crystal & symmetry & case & measured & method & remark & result \\
\hline
CuPdO$_2$ & No. 131 & - & - & r²SCAN+U+rVV10 & - & E$_{form}$ -0.72 eV per atom \\
Ti$_2$FeRh$_2$Sn$_2$ & No. 115 & - & - & r²SCAN & - & calculated band gap 0.00 eV \\
SrCeBiAuO$_6$ & No. 6 & - & - & r²SCAN & - & E$_{form}$ -2.12 eV per atom \\
PtSb$_2$ & No. 58 & no spin & PtSb2 (Pa-3): formation enthalpy -0.5514 eV/atom (powder, high-temperature direct synthesis calorimetry) & r²SCAN+rVV10 & - & E$_{form}$ -0.51 eV per atom \\
CuAlSn$_2$O$_6$ & No. 136 & - & - & r²SCAN+rVV10 & - & cell volume per atom 11.0 Å3/atom \\
Sc$_2$GaTiO$_5$ & No. 2 & - & - & r²SCAN+U & the magnetic order is undecided & magnetic moment per atom 0.07 Bohr magnetons per atom \\
defect stannite ZnGa$_2$Se$_4$ & - & - & - & r²SCAN+rVV10 & - & shear modulus μ 29 GPa; modulus of elasticity in tension 72 GPa \\
YThCrCoSi$_4$(011) & No. 59 & - & - & r²SCAN & - & work function Φ 3.39 eV \\
KAgC & No. 12 & no spin & - & r²SCAN & - & cell volume per atom 25.2 Å3/atom \\
BaSnMoO$_6$ & No. 7 & - & - & r²SCAN & - & cell volume per atom 15.3 Å3/atom \\
KTl$_3$Co$_8$S$_8$ & No. 123 & - & - & r²SCAN & - & shear modulus μ 27 GPa; modulus of elasticity in tension 69 GPa \\
Eu$_3$Dy$_2$Si$_3$ & No. 123 & - & - & r²SCAN & 4f levels left out & calculated band gap 0.00 eV \\